{"formula": "K4 O4 Th1", "sg": "C2/m", "case": "(010) facet, 3.7 Å film", "xc": "HSE06", "computed smallest direct gap [eV]": 2.111}
{"formula": "calcium pyrovanadate (Ca2V2O7)", "sg": "C2/m", "case": "(110) facet, 16.7 Å film", "xc": "HISS", "computed smallest direct gap [eV]": 5.637, "experimental value": "bulk Ca2V2O7 (P-1): band gap = 2.67 eV (powder, UV-visible absorption edge)"}
{"formula": "Pt3 S4 Se1 Te1", "sg": "R3", "xc": "HSE06+D3", "computed smallest direct gap [eV]": 1.255}
{"formula": "Br6 Rb2 Zr1", "sg": "Fm-3m", "case": "(111) facet, 18.4 Å film", "xc": "HISS", "computed smallest direct gap [eV]": 4.528}
{"formula": "Hg1 S1 Te3 Zn3", "sg": "Amm2", "case": "(010) facet, 8.5 Å film", "xc": "HSE06", "computed smallest direct gap [eV]": 1.061}
{"formula": "Cd3 Se1 Te4 Zn2", "sg": "R3m", "case": "(11-20) facet, 6.6 Å film", "xc": "LDA", "computed smallest direct gap [eV]": 1.379}
{"formula": "Hg2Zn3Se3Te2", "sg": "R3m", "case": "(11-20) surface, 6.3 Å film", "xc": "r2SCAN", "computed smallest direct gap [eV]": 1.566}
{"formula": "As4 Ga4 In1 Sb1", "sg": "Imm2", "case": "(100) facet, 6.2 Å film", "xc": "HSE06", "computed smallest direct gap [eV]": 1.014}